First-principles data

compound, symmetry, case, functional, remark, result, expt.
Ag1 Al2 Ti1, "R3m, No. 160", -, BLYP, -, N(E) within ~0.2 eV of EF 0.759 states/eV per atom; average vF 2.798 10⁵ m/s, -
B5 In1 P2 Sb4, "P3m1, No. 156", -, MS2, -, computed E_gap 0.00 eV, -
Ac2 Pb1 Zn1, "Fm-3m, No. 225", -, PET-OMat-S (machine-learned potential), -, frequency of the lowest Γ-point optical mode (negative values denote imaginary frequencies) 67.79 cm^-1, -
Ag1 F7 Fe2, "C2/c, No. 15", -, PBE+U, -, E_form -2.39 eV per atom, -
zabuyelite (Li2CO3), "C2/c, No. 15", (001) in-plane biaxial strain of +2.4%, HSE06@PBE, -, computed E_gap 7.19 eV, "unstrained Li2CO3 (C2/c): optical gap 7.5 eV (roughly, between 7.1 and 7.6 eV by the onset's assumed shape, at 295 K, by reflection electron energy loss spectroscopy)"
Al1 As2 Ga1, "Pmn21, No. 31", -, RPBE, doubtful: it includes the strain energy of another functional's geometry, energy relative to the Cm ordering -0.308 meV/atom, -
Hf1 Si4 Ta2 Ti1, "Pmmm, No. 47", external pressure of 10 GPa, PW91, -, N(E) within ~0.2 eV of EF 0.460 states/eV per atom, -
As2 In3 Sb1, "Cm, No. 8", "Cm ordering, 44% unlike pairs", MACE-MPA-0 (machine-learned potential), -, cell volume per atom 31.8 Å³ per atom, -
beta-BeO, -, -, PBE, without LO-TO splitting, highest optical phonon frequency at Γ 956 cm^-1, "BeO (bromellite, P63mc): highest zone-centre phonon 1097 cm⁻¹ (Raman)"
I2 Mg1, "R-3m, No. 166", (0001) in-plane biaxial strain of +1.5%, PBE+D3(BJ), -, frequency of the lowest Γ-point optical mode (negative values denote imaginary frequencies) 64.08 cm^-1, -
Ge1 Si2, "P-3m1, No. 164", (0001) in-plane biaxial strain of +2.4%, Tersoff (force field), -, frequency of the lowest Γ-point optical mode (negative values denote imaginary frequencies) 107.6 cm^-1, -
Mo1 Si4 W1, "P2, No. 3", (100) in-plane biaxial strain of +1.5%, PBE, -, computed E_gap 0.00 eV, -
WSiC2, Cm, -, PBEsol, -, volumetric mass density 8.503 g/cm³; average nearest-neighbor distance ⟨dNN⟩ 1.908 Å; lattice parameter a 14.33 Å; cell length b 3.095 Å; c-axis length 6.383 Å; conventional-cell β 102.5 degrees, -
Ag1 Cs1 O1, "I4/mmm, No. 139", external pressure of 2 GPa, HSE06@PBE, -, computed lowest direct bandgap 2.833 eV, -
Br2 I1 Pb1 Rb1, "P4/mmm, No. 123", -, MS2, doubtful: it includes the strain energy of another functional's geometry, E_form -1.25 eV per atom, -
Ga4SbAs3, P-43m, on the lattice of In4SbAs3, r2SCANh, "doubtful: the run may have ended in a false, metastable or unconverged electronic or spin state", computed lowest direct bandgap 0.214 eV, "GaAs0.75Sb0.25 (alloy, F-43m): band gap 1.08 eV (film, 300 K, photoemission)"
Ge1 O4 Si1, "Imm2, No. 44", -, HSE06@PBE, -, computed E_gap 6.08 eV, -
Pb4Sn3Se7, R-3m, R-3m order with 14% unlike pairs, r²SCAN, doubtful: it includes the strain energy of another functional's geometry, relative energy taking the R-3m atomic ordering with 43% unlike-species pairs as zero -1.766 meV/atom, -
Co3 Pd1, "R-3m, No. 166", -, EAM (force field), -, elastic stiffness coefficient c44 53.85 GPa; Poisson's ratio (Voigt–Reuss–Hill average) 0.349; polycrystalline longitudinal sound velocity 5.172 km s⁻¹; polycrystalline transverse sound velocity 2.492 km s⁻¹; θD from elastic constants 361.5 K, -
Ni4SiGe3, Pm, "+3% biaxial strain in the (001) plane, other dimensions held", PBE, -, N(E) within ~0.2 eV of EF 0.328 states/eV per atom; E_strain 23.25 meV/atom; average of the two in-plane principal stresses (tension taken as positive) 8.568 GPa, -
Ge4 Se1 Sn1 Te4, "Cm, No. 8", (100) in-plane biaxial strain of -1%, SCAN, -, computed lowest direct bandgap 0.572 eV, -
C4 Si3 Sn1, "P-43m, No. 215", uniaxial strain ∥ [111]: -0.5%, PBEsol, without LO-TO splitting, highest optical phonon frequency at Γ 785 cm^-1, -
WMoS4, P-6m2, +1% uniaxial strain along [11-20], PBE+D3(BJ), -, hole eff. mass (directional harmonic avg.) 0.656 m_e; E_strain 1.128 meV/atom; uniaxial tensile stress (negative in compression) 2.204 GPa, -
Zn2Pd3, Cmcm, on the lattice of Ti2Pd3, rVV10, -, computed E_gap 0.00 eV, -
wurtzite AlP, "P63mc, No. 186", -, PBEsol+D3, -, cell volume per atom 20.5 Å³ per atom, -
Nb1 O5 V1, "Cm, No. 8", shear strain of +2.25% between the [010] and [100] directions, r²SCAN, -, electron band mass 1.48 m_e, -
Hg6SeS2Te3, P31m, -, PBE+D3(BJ), -, frequency of the lowest Γ-point optical mode (negative values denote imaginary frequencies) 11.11 cm^-1, -
LiFeF3, Cmc21, "+2.4% biaxial strain in the (001) plane, other dimensions held", LDA, -, largest local magnetic moment (spin contribution) 3.560 Bohr magnetons; average of the two in-plane principal stresses (tension taken as positive) 4.373 GPa, -
Ag2NiSe2O6, R-3m, -, r²SCAN, -, largest local magnetic moment (spin contribution) 1.680 Bohr magnetons, -
Mg1 O6 Ta2, "P42/mnm, No. 136", -, PET-MAD-S 1.6 (machine-learned potential), -, cell volume per atom 11.4 Å³ per atom, volume 11.38 Å³/atom (diffraction)
hcp Cd, P63/mmc, -, PBE, -, volumetric mass density 8.124 g/cm³; average nearest-neighbor distance ⟨dNN⟩ 3.007 Å; lattice parameter a 3.007 Å; c-axis length 5.867 Å; ⟨d⟩ from the Cd site to its 12 NNs 3.208 Å, "density 8650 kg/m³ (hcp, 293 K), a = 2.979, c = 5.618 Å"
Mo1 Se1 Te1, "P63mc, No. 186", (0001) in-plane biaxial strain of +0.5%, vdW-DF-cx, -, computed E_gap 0.65 eV, -